crystal & space group & case & experiment & functional & remark & calculated band gap [eV] \\
\hline
Ni2AgGa2 & P-3m1 & - & - & DFT-LDA & - & 0.00 \\
MgSn2S2Se & Immm & - & - & hybrid DFT (HSE06) & - & 0.45 \\
KAgC$_2$ & P4/mmm, #123 & under biaxial strain of -1.5% in the (110) plane & - & HISS & - & 3.66 \\
H2As2ZrO6 & P-3m1 & - & - & HSE06+D3 & doubtful: two programs disagree under rVV10 & 6.07 \\
Pt2Au & I4/mmm & - & - & HISS & - & 0.00 \\
In$_3$Ga$_2$As$_5$ & R3m, #160 & - & - & MGGAC & - & 0.94 \\
Cu2ZnSiS2Te2 & C2 & +1.5% biaxial strain in the (001) plane, other dimensions held & - & hybrid DFT (HSE06) & - & 1.70 \\
Al$_4$La & I4/mmm, #139 & at the lattice parameters of Mg$_4$La & - & MS1 & - & 0.00 \\
AlB$_6$N$_4$P$_3$ & R3m, #160 & under biaxial strain of +1.5% in the (0001) plane & - & hybrid DFT (HSE06) & - & 0.74 \\
CaMgTl$_2$Br$_3$Cl$_3$ & P1, #1 & - & - & DFT-LDA & doubtful: the cells may differ in a second way, such as a distortion that only some of them made, so their differences needn't come from the stated change & 3.35 \\
Ga2Al2B3Sb7 & I-4m2 & - & - & DFT (PBEsol) & - & 0.00 \\
Lu$_2$CrO$_6$ & I$\bar{4}$2m, #121 & - & - & hybrid DFT (HSE06) & - & 3.55 \\
MgTiO$_3$ & Cmcm, #63 & - & MgTiO3 (R-3): band gap 3.7 eV (298 K) & TM & - & 2.01 \\
MgTl$_2$Se$_4$ & P$\bar{4}$2m, #111 & - & - & HISS & - & 1.31 \\
MgLi$_2$SnTe$_4$ & I$\bar{4}$, #82 & - & - & rev-vdW-DF2 & - & 1.11 \\
Hf2NbAs & P4/mmm & - & - & DFT (r2SCAN) & - & 0.00 \\
W$_2$AuPd$_3$ & Pmm2, #25 & - & - & DFT-LDA & - & 0.00 \\
BaCa & P$\bar{3}$m1, #164 & - & - & r2SCAN-L & - & 0.00 \\
HCoO2 & P21 & - & - & hybrid DFT (HSE06) & - & 3.35 \\
CF$_5$NS$_2$ & P$\bar{1}$, #2 & P = 3 GPa & - & HSE06+D3(BJ) & - & 4.49 \\
Y$_2$AlN$_3$ & P$\bar{3}$m1, #164 & - & - & DFT (PBEsol) & - & 0.36 \\
rock salt CaO & - & -0.8% uniaxial strain parallel to [110] & unstrained CaO (Fm-3m): band gap 7.0 eV & hybrid DFT (HSE06) & - & 5.29 \\
B1 MgO & - & ε = +1.6% along [110], all other strain components zero & unstrained MgO (Fm-3m): band gap 7.7 eV (approximate) & DFT (r2SCAN) & - & 5.45 \\
CaF$_2$ & Fm$\bar{3}$m, #225 & - & band gap 12.0 eV (298 K) & B3PW91 & - & 9.72 \\
Ti$_6$ZnSn$_2$ & P$\bar{6}$2m, #189 & - & - & DFT (r2SCAN) & - & 0.00 \\
Ba$_2$CaZnO$_4$ & Cmmm, #65 & - & - & evGW@r2SCAN & - & 2.91 \\
C & Fd-3m & -1.5% biaxial strain in the (110) plane & unstrained C (diamond, Fd-3m): band gap 5.4 eV (298 K) & DFT-LDA & - & 3.93 \\
wurtzite CdTe & - & - & CdTe (P63mc): band gap 1.47 eV (film, UV-Vis absorption) & hybrid DFT (HSE06) & - & 1.54 \\
B$_7$N$_2$P$_4$As & R3m, #160 & - & - & AM05 & - & 0.58 \\
IrPTe & P2$_1$3, #198 & - & - & DSH & - & 1.53 \\
MgZn$_2$N$_2$ & P$\bar{3}$m1, #164 & under biaxial strain of +2% in the (0001) plane & - & PBEsol+D3 & - & 0.46 \\
cubic BaSi$_2$ & - & under biaxial strain of +1.2% in the (001) plane & unstrained BaSi2 (phase not stated): band gap 1.3 eV (indirect, approximate) & r2SCAN+D4 & doubtful: the gap is so narrow that the bands may be crossed or inverted & 0.14 \\